Calculated properties

r2SCAN predicts that Mn₂BaAs₂O (P4/mmm, #123) (moments aligned in the same direction) has a net magnetic moment of 1.28 μB/atom.
OFR2 gives γ′-Ni3Al (Pm-3m) a net magnetic moment of 0.20 μB/atom. In experiments on it, the saturation moment per atom is 0.0563 μB (magnetization measurement).
r2SCAN predicts that MnB4 (Immm) has a net magnetic moment of 0.13 μB/atom.
LDA predicts that Bi₂FeF₈ (C2/m, #12) has a net magnetic moment of 0.36 μB/atom.
PBEsol predicts that SnCoIrMn (F4̄3m, #216) ([110] axis strained uniaxially by -1%) has a net magnetic moment of 1.25 μB/atom.
r2SCAN predicts that Co₂Ti (I4₁/amd, #141) has a net magnetic moment of 0.01 μB/atom.
rVV10 predicts that C₁₀H₆Cl₂CuI₄N₂ (P1̄, #2) has a net magnetic moment of 0.04 μB/atom.
LDA predicts that FeNaH₃ (P6₃/mmc, #194) (up-up-down-down magnetic structure) has a net magnetic moment of 0.00 μB/atom.
PBEsol gives Mn₄TiTaB₂ (Amm2, #38) (uniaxial strain ∥ [100]: +2.4%, transverse dimensions constant) a net magnetic moment of 0.15 μB/atom.
r2SCAN gives ZrVCrN₃ (P3m1, #156) ((0001) in-plane biaxial strain of +0.75%) a net magnetic moment of 0.72 μB/atom.
LDA+SOC gives Ni₂CoTiGe₂ (P4mm, #99) a net magnetic moment of 0.19 μB/atom.
r2SCAN gives UCoAl (P-62m) (+0.75% biaxial strain in the (0001) plane) (remark: doubtful: a reported test of magnetic order or of stability may not show what is said of it) a net magnetic moment of 0.52 μB/atom.
PBEsol gives MnCuNaSe₂ (Cm, #8) ((001) in-plane biaxial strain of -1.6%) a net magnetic moment of 0.00 μB/atom.
HSE06 predicts that VPbS₃ (Cmc2₁, #36) has a net magnetic moment of 0.20 μB/atom.
PBEsol+SOC gives CuCoIrTi (F4̄3m, #216) a net magnetic moment of 0.14 μB/atom.
v2-sregTM gives UNCl (P4/nmm) a net magnetic moment of 0.67 μB/atom.
PBEsol predicts that FeAg₂GeSe₄ (Pmn2₁, #31) (remark: not the ground state) has a net magnetic moment of 0.49 μB/atom.
HSE06 predicts that Cu₆Pt₅Ni₃Co₂ (P1, #1) (P1 site ordering, fraction of unlike pairs = 62%) has a net magnetic moment of 0.52 μB/atom.
HSE06 gives ilmenite NiTiO3 (R-3) (at 12 GPa) a net magnetic moment of 0.40 μB/atom. Measurements on NiTiO3 (R-3) at ambient pressure find a saturation moment per atom of 0.446 μB (in a saturating field, 1.5 K, pulsed-field magnetisation).
r²SCAN+rVV10 gives Ni₁₂Fe₃Mn (P4/mmm, #123) (same cell size and shape as MnPd₃Ni₁₂) a net magnetic moment of 1.38 μB/atom.
r2SCAN gives GaIrCaSrO₆ (Cm, #8) a net magnetic moment of 0.20 μB/atom.
HISS predicts that Pd4Ni (I4/mmm) has a net magnetic moment of 0.50 μB/atom.
MS-B86bl predicts that VMo₃S₈ (P6̄m2, #187) ((0001) in-plane biaxial strain of +0.75%) has a net magnetic moment of 0.08 μB/atom.
r²SCAN+rVV10 gives NbTa₄CrC₆ (P2/m, #10) a net magnetic moment of 0.19 μB/atom.